Calculated properties

MoRu3 in P-6m2 by PBEsol+DMFT at 600 K with a fixed double counting, paramagnetic => PM-state E_gap (DMFT) 0.0 eV, mass renormalisation factor within DMFT 1.14, DMFT Sommerfeld coefficient Cel/T per formula unit 11.2 mJ/(mol K²), instantaneous local moment (DFT+DMFT) 1.764 μB, DMFT persistent local moment 0.10 μB
AuIn5Sr2 in Cmcm by DFT (r2SCAN) => average volume per atom 28 Å³/atom
RhHg4 in Im-3m by DFT (r2SCAN) => net magnetic moment μ 0.0 μB per atom
AlCsK2O3 in C2/m by hybrid DFT (HSE06) => calculated band gap Eg 4.5 eV
B2CoNb2 in Immm by DFT (r2SCAN) => net magnetic moment μ 0.0 μB per atom
GaNaTe4Zn2 in I-42m by hybrid DFT (HSE06) => calculated minimum vertical gap between the valence and conduction bands 1.98 eV
InNaSe2 in R-3m by DFT (r2SCAN) => average volume per atom 24 Å³/atom; vs expt.: volume = 23.79 Å³/atom (diffraction)
Mn2O5P in C2/c by r2SCAN+U => density 3.97 g/cm³, decomposition energy (negative if stable) 21 meV atom⁻¹
Fe3Pt4Ag in P4/mmm by DFT (r2SCAN) => average volume per atom 14 Å³/atom
OSc2Se2 in C2/m by DFT (r2SCAN) => formation energy -2.6 eV/atom
Fe3Hf2Si in P63/mmc by DFT (r2SCAN) => bulk modulus 168 GPa
RuIn3 in P42/mnm, (212) surface by DFT (r2SCAN) (remark: may be polar) => surface energy 1.2 J/m²
SbTiZr in I4/mmm by DFT (r2SCAN) => average volume per atom 21 Å³/atom
Ca2LaPt2 in R-3 by DFT (r2SCAN) => formation energy -1.0 eV/atom
MgMn2O6Sn in R3 by PBEsol+DMFT at 600 K, paramagnetic (remark: probably too wide) => Eg (DMFT, paramagnetic) 2.79 eV
AsCaNi2Sn in I4mm by DFT (r2SCAN) => density 6.42 g/cm³, decomposition energy (negative if stable) 92 meV atom⁻¹, cohesive energy (E_coh) 4.05 eV/atom, DOS at EF 0.60 per eV per atom